Calculated properties

formula & symmetry & system & functional & E_vac − E_VBM [eV] & observed \\
\hline
CdMgS2 & P3m1 & (11-20) slab, 4.1 Å slab & PBE & 6.45 & - \\
chalcopyrite copper indium selenide & - & (110) slab, 6.1 Å slab & LDA & 5.29 & CuInSe2 (I-42d): ionisation energy 5.65 eV (single crystal, (011) face, photoelectron spectroscopy) \\